First-principles data

PET-OMat-S (machine-learned potential) predicts that BaSrZn2Sn2 (P-3m1) has an E_form of -0.52 eV atom⁻¹.

M11 predicts that half-Heusler NbFeSb (-1% biaxial strain in the (001) plane) has a theoretical minimum direct band gap of 7.002 eV.

hybrid DFT (HSE06) gives Zn₅InTe (P4/mmm, No. 123) a density of electronic states g(E) within roughly 0.2 eV on either side of the Fermi level of 0.280 states/eV per atom.

WC predicts that ordered Zn₀.₅Hg₀.₅Se (P3m1, No. 156) has a theoretical band gap of 0.00 eV.

hybrid DFT (HSE06) gives TaTi2W3C3 (P3m1) a theoretical band gap of 0.00 eV.

r2SCAN+D4 gives wurtzite ZnO (P6₃mc, No. 186) (+2.4% biaxial strain in the (10-10) plane) an atomic volume of 12.0 Å^3/atom. In the lab, unstrained ZnO (P63mc) shows a volume of 11.90 Å³/atom (293 K, diffraction).

DFT-LDA gives MgYCu₂ (Fm-3m, No. 225) (remark: without LO-TO splitting) a highest phonon wavenumber at q = 0 (without LO–TO splitting) of 245 cm-1.

SevenNet-0 (machine-learned potential) gives WPt₅ (P-62m, No. 189) (remark: without LO-TO splitting) a highest phonon wavenumber at q = 0 (without LO–TO splitting) of 128 cm-1.